## ThSe2 (P21/m)
DFT (r2SCAN) results
remark: without LO-TO splitting
top zone-centre optical mode: 187 cm-1

## Nb2O3Ta (P4/mmm, No. 123)
DFT (r2SCAN) results
calculated E_gap: 0.00 eV

## ZrNiAl (P-62m)
r2SCAN, from the optical spectrum results
ħω_p (Drude): 2.85 eV

## hexagonal BiPO4 (P3121)
DD-r2SCANH with spin-orbit coupling results
difference between the lowest direct and fundamental band gaps (E_dir − Eg) in DD-r2SCANH: 0.06 eV

## Cl5KSn2 (I4/mcm, No. 140)
hybrid DFT (HSE06) results
calculated Eg (direct): 3.84 eV

## UTc3C (Pm-3m), (100) surface
DFT (PBEsol) results
surface formation energy: 2.66 J m⁻²

## KO4TlW (P-1, No. 2)
r2SCAN+rVV10 results
calculated density: 6.39 g/cc
energy relative to competing phases: 1 meV atom⁻¹
E_coh: 5.37 eV per atom

## rhombohedral AlLaO3, temperature: 300, grain: 20
Boltzmann equation in PBEsol results
isotropic average of κph at T = 300 K from the Peierls-Boltzmann equation at the PBEsol level: 8.01 W/(m·K)
lattice thermal conductivity along the least conductive direction at 300 K (BTE, PBEsol): 7.36 W/(m·K)
ratio of highest to lowest directional lattice thermal conductivity at 300 K from the Boltzmann transport equation with PBEsol: 1.27
mean frequency-normalised phonon broadening at 300 K from Boltzmann transport with the PBEsol functional: 2.3 %
fraction of lattice thermal conductivity due to wave-like tunneling at 300 K from the Boltzmann transport equation with PBEsol: 9 %
average lattice thermal conductivity for a grain size of 20 nm at 300 K (BTE, PBEsol): 5.77 W/(m·K)
experiment: thermal conductivity = 9 W/(m K) (295 K)

## AsKZn (P63/mmc, No. 194)
r2SCAN+rVV10 results
calculated Eg (direct): 0.88 eV

## AsGaO4 (I41md, No. 109)
hybrid DFT (HSE06) results
E_f: -1.47 eV per atom
experiment: AsGaO4 (P3121): formation enthalpy = -240.6 kcal/mol (298 K)

## AgBiS2 (C2/m, No. 12)
hybrid DFT (HSE06) results
calculated Eg (direct): 1.67 eV

## LiGaSiTe4 (I-4)
hybrid DFT (HSE06) results
calculated E_gap: 1.96 eV

## C3HSe (Cmcm, No. 63)
r2SCAN+D4 results
net magnetic moment μ: 0.00 μB/atom

## Cu4InY (F-43m, No. 216)
DFT (r2SCAN) results
net magnetic moment μ: 0.00 μB/atom

## IInSe (Pnma, No. 62)
a calculation of effective masses (r2SCAN on HSE06+D3's structure, without spin-orbit coupling) results
average hole effective mass: 1.01 m₀
m*_DOS,e: 0.21 m₀
m*e along the lightest axis: 0.22 m₀
effective electron mass mn* in the direction of largest mass: 0.24 m₀
splitting between the lowest and next conduction bands at the conduction band minimum: 0.48 eV
valence-band DOS effective mass: 2.75 m₀

## N3Ti4 (R-3m, No. 166)
DFT (r2SCAN) results
calculated density: 5.19 g/cc
energy relative to competing phases: 21 meV atom⁻¹
E_coh: 6.48 eV per atom
density of states at the Fermi energy: 0.50 per eV per atom

## IrRu (P-6m2, No. 187)
DFT (r2SCAN) results
cell volume per atom: 13.8 Å³ per atom

## BaCd2Li3P3 (P63/mmc, No. 194)
r2SCAN+rVV10 results
cell volume per atom: 19.9 Å³ per atom

## Br3INb2S4 (Cm, No. 8)
r2SCAN+rVV10 results
conduction-band effective mass: 1.65 m₀

## Ag2GaSe2I (I-4m2)
r2SCAN+rVV10 results
highest hole effective mass in any crystal direction: 0.81 m₀
splitting between the top two valence bands at the VBM: 0.00 eV
minimum interband spacing to the next-higher band over near-edge electron states: 1.77 eV
minimum splitting between the top two valence bands near the VBM: 0.00 eV

## As2BaTl4 (Cmmm, No. 65)
r2SCAN+rVV10, from the optical spectrum results
ħω_p (Drude): 4.35 eV

## Tl2Te2Br (I4/mmm)
DFT (r2SCAN) results
net magnetic moment μ: 0.00 μB/atom

## N2Sn2Sr3 (P21/m, No. 11)
DFT (r2SCAN) results
net magnetic moment μ: 0.00 μB/atom

## Hg2O5Si2 (C2, No. 5)
hybrid DFT (HSE06) results
cell volume per atom: 19.1 Å³ per atom

## BrClI6Rb2 (P1, No. 1)
r2SCAN+rVV10 results
calculated density: 4.20 g/cc
E_coh: 2.13 eV per atom

## NaTlS2 (R-3m)
hybrid DFT (HSE06) results
calculated E_gap: 1.53 eV

## AgLiNa2Te2 (Pmc21, No. 26)
r2SCAN+rVV10 results
E_f: -0.87 eV per atom

## KI (Pm-3m)
r2SCAN+rVV10 results
calculated density: 3.62 g/cc
energy relative to competing phases: 41 meV atom⁻¹
E_coh: 2.84 eV per atom
experiment: KI (Fm-3m): cohesive energy = 2.7 eV per atom; KI (cubic, Fm-3m): density = 3.128 g/cm³ (single crystal, 300 K)

## AlN4TaZn2 (I-4, No. 82), temperature: 300, grain: 20
Boltzmann equation in PET-OMAD (on a structure that the potential relaxed and DFT didn't) results
average lattice thermal conductivity at 300 K from the Boltzmann transport equation with a machine-learned potential: 41.10 W/(m·K)
lattice thermal conductivity (LTC) along the highest-LTC direction, MLFF-based BTE, 300 K: 43.90 W/(m·K)
lowest principal lattice thermal conductivity (LTC) at 300 K from a phonon BTE calculation with a machine learning potential (MLP): 39.7 W/(m·K)
MLIP-based Boltzmann-transport lattice thermal conductivity anisotropy (highest/lowest direction) at 300 K: 1.11
orientation-averaged phonon thermal conductivity at 300 K excluding phonon-isotope scattering (BTE with MLIP force constants): 42.80 W/(m·K)
average phonon linewidth-to-frequency ratio at 300 K from the Boltzmann transport equation with a machine-learned interatomic potential: 1.1 %

## antifluorite Rb2Se (Fm-3m, No. 225)
DFT (r2SCAN) results
cell volume per atom: 43.5 Å³ per atom
experiment: volume = 42.97 Å³/atom (diffraction)

## Al4Ru2Th3 (P-6, No. 174)
r2SCAN, from the optical spectrum results
ħω_p (Drude): 2.58 eV

## rock salt-derived Mg2N3Nb (C2/m, No. 12)
r2SCAN with independent particles and HSE06's gap, where absorption reaches 1 per μm results
remark: by direct transitions alone, 1.00 eV above the indirect gap
photon energy at which the absorption coefficient reaches 1 μm⁻¹: 2.78 eV